{"compound": "Rh7Pd", "space_group": "Fm-3m", "system": "Li substituting for Pd, 1 in 4", "method": "DFT (r2SCAN)", "energy of substitution [eV]": -0.7}
{"compound": "Rb2MgCrH6", "space_group": "P-3m1", "method": "LAK", "ΔE_f [eV atom⁻¹]": -0.3}
{"compound": "ZrO2", "system": "slab model of the (001) surface, thickness of about 8 Å, with substitution of the outermost O by Se", "method": "WC", "IP [eV]": 5.9}
{"compound": "NiAlGe", "space_group": "F-43m", "system": "(110) facet, film thickness 3.9 Å", "method": "DFT (r2SCAN)", "average nearest-neighbor distance [Å]": 2.371, "height difference between the highest and lowest nuclei in the film [Å]": 2.003, "closest atom–atom distance [Å]": 2.359}
{"compound": "CoAgCu3", "space_group": "R3m", "system": "neutral copper monovacancy (V(Cu)) (next to 3 Ag and 9 Cu), periodic cell with 35 atoms", "method": "DFT-PBEsol", "electronic DOS in a window of about ±0.4 eV centered on the Fermi energy [states/eV per atom]": 0.622, "spin polarisation near the Fermi level [%]": -50.02, "total magnetic moment per cell [μ_B]": 10.58, "max. atomic spin moment m_s [μ_B]": 1.629}
{"compound": "LuCu2O4", "space_group": "I4_1/a", "system": "neutral lutetium monovacancy (V(Lu)), 28-atom supercell, referenced to the pure elements", "method": "vdW-DF2", "remark": "doubtful: it includes the strain energy of another functional's geometry", "formation energy E_f [eV]": 10.9}
{"compound": "Mn3N2", "space_group": "I4/mmm", "method": "DFT-PBEsol", "remark": "not the ground state", "electronic DOS in a window of about ±0.4 eV centered on the Fermi energy [states/eV per atom]": 0.749, "spin polarisation near the Fermi level [%]": -17.89, "max. atomic spin moment m_s [μ_B]": 2.447, "measured": "ordered moment 3.4 μB (for Mn, 11 K, neutron powder diffraction)"}
{"compound": "Sc3GeN2", "space_group": "P6_3/mmc", "system": "substitutional oxygen on the nitrogen site (O(N)), 1 in every 12 substituted", "method": "DFT-PBEsol", "remark": "doubtful", "energy of substitution [eV]": -2.2}
{"compound": "RhPt2Al3", "system": "slab model of the (110) surface, thickness of about 8 Å, with substitution of the outermost Al by Ti", "method": "DFT-PBEsol", "average nearest-neighbor distance [Å]": 2.582, "thickness t measured between outermost atomic centres [Å]": 6.567, "nearest-neighbor distance between a substituted site and the rest of the film [Å]": 2.598}
{"compound": "Zr10In3Bi3", "space_group": "P-62m", "system": "neutral nitrogen interstitial (N(i)), periodic cell with 32 atoms", "method": "DFT (LDA)", "electronic DOS in a window of about ±0.4 eV centered on the Fermi energy [states/eV per atom]": 0.723}
{"compound": "La8Zn", "space_group": "I4/mmm", "system": "(110) facet, film thickness 22.6 Å", "method": "DFT-PBEsol", "computed bandgap [eV]": 0.0}
{"compound": "MoSiGe", "space_group": "P3_212", "method": "rSCAN", "median photon energy of the optical transitions [eV]": 2.617, "mixing enthalpy with respect to P6222 MoSi2 and P6222 MoGe2 [meV atom⁻¹]": 30.61}
{"compound": "MgTaRuCo", "space_group": "F-43m", "system": "Ir substituting for Co, 1 in 8", "method": "DFT-PBEsol", "electronic DOS in a window of about ±0.4 eV centered on the Fermi energy [states/eV per atom]": 0.298}
{"compound": "ScBiS2", "system": "slab model of the (010) surface, approximately 7 Å in thickness, {11-20}-oriented with respect to the parent hexagonal axes", "method": "hybrid DFT (HSE06)", "IP [eV]": 4.2}
{"compound": "Ca2ZnGa3Al4", "space_group": "P-4m2", "system": "neutral Al-on-Ga antisite (4-fold site), 30-atom cell, from the pure elements", "method": "DFT-PBEsol", "formation energy E_f [eV]": 0.3}
{"compound": "K4Ca4As3P", "space_group": "I4mm", "method": "hybrid DFT (HSE06)", "ΔE_f [eV atom⁻¹]": -0.9}
{"compound": "Ti2VMo2", "space_group": "R-3m", "system": "(0001) facet, film thickness 13.5 Å", "method": "DFT-PBEsol", "specific surface energy [J m-2]": 2.5}
{"compound": "Y8As3PS4", "space_group": "R-3m", "system": "neutral As-on-S antisite (site 2 of 2), 32-atom cell, from the pure elements", "method": "DFT-PBEsol", "formation energy E_f [eV]": 1.1}
{"compound": "Ni4CuAl3", "space_group": "P4/mmm", "system": "(110) facet, film thickness 6.1 Å", "method": "DFT (r2SCAN)", "electronic DOS in a window of about ±0.2 eV centered on the Fermi energy [states/eV per atom]": 0.534}
{"compound": "CuZnAs", "space_group": "F-43m", "method": "PET-OMAD-S (machine-learned potential)", "atomic volume [Å^3/atom]": 16}
{"compound": "NiGe2", "space_group": "Fm-3m", "system": "(311) facet, film thickness 8.5 Å", "method": "DFT-PBEsol", "specific surface energy [J m-2]": 1.1}
{"compound": "TiS", "space_group": "P63/mmc", "system": "Ru substituting for Ti, 1 in 18", "method": "DFT (r2SCAN)", "a-axis lattice constant [Å]": 3.280, "unit-cell edge length c [Å]": 6.358, "average nearest-neighbor distance at the 6-coordinate dopant site [Å]": 2.501, "relative change in volume per atom [%]": -0.106}
{"compound": "MnCo2Sn", "space_group": "Fm-3m", "system": "Li substituting for Co, 25% Li", "method": "hybrid DFT (HSE06)", "electronic DOS in a window of about ±0.4 eV centered on the Fermi energy [states/eV per atom]": 0.311, "spin polarisation near the Fermi level [%]": -28.43, "total magnetic moment per cell [μ_B]": 13.13, "max. atomic spin moment m_s [μ_B]": 4.135}
{"compound": "Ta2VPd9", "space_group": "P4/mmm", "system": "neutral nitrogen interstitial (N(i)), periodic cell with 24 atoms", "method": "hybrid DFT (HSE06)", "remark": "not the ground state", "total magnetic moment per cell [μ_B]": 3.893, "max. atomic spin moment m_s [μ_B]": 1.641}
{"compound": "AgCu2VSe4", "space_group": "P-42m", "system": "neutral antisite silver on the copper sublattice (Ag(Cu)), periodic cell with 32 atoms", "method": "optB88-vdW", "computed largest spacing between adjacent energy levels near the Fermi level [eV]": 0.682, "computed energy gap between occupied and unoccupied states [eV]": 0.682}
{"compound": "Mg3IrZn8", "space_group": "P3m1", "system": "neutral zinc monovacancy (V(Zn)) (site 3 of 4), 36-atom supercell, referenced to the pure elements", "method": "optPBE-vdW", "remark": "doubtful: it includes the strain energy of another functional's geometry", "formation energy E_f [eV]": -0.2}
{"compound": "Sr2HgAsSb", "space_group": "Cmc2_1", "method": "r2SCAN+D3(BJ)", "ΔE_f [eV atom⁻¹]": -1.0}
{"compound": "BaPdN", "space_group": "P4_2/mmc", "system": "substitutional chlorine on the nitrogen site (Cl(N)), 1 in every 8 substituted", "method": "DFT (r2SCAN)", "remark": "doubtful", "energy of substitution [eV]": -1.2}
{"compound": "BaPt4In6", "space_group": "I-42m", "system": "(001) facet, film thickness 14.9 Å", "method": "r2SCAN+SOC", "specific surface energy [J m-2]": 1.1}
{"compound": "Rb2ZrBrCl5", "space_group": "I4mm", "method": "DFT (LDA)", "remark": "doubtful: it includes the strain energy of another functional's geometry", "ΔE_f [eV atom⁻¹]": -2.1}
{"compound": "AgSeO3", "space_group": "P2_1/m", "system": "2D sheet, 1L nanosheet", "method": "MACE-MPA-0 (machine-learned potential)", "remark": "doubtful: it includes the strain energy of another functional's geometry", "ΔE_f [eV atom⁻¹]": -0.6}
{"compound": "KO", "space_group": "Cmce", "method": "DFT (LDA)", "remark": "doubtful: it includes the strain energy of another functional's geometry", "ΔE_f [eV atom⁻¹]": -1.3, "measured": "formation enthalpy -494.1 kJ/mol for K2O2 (298.15 K)"}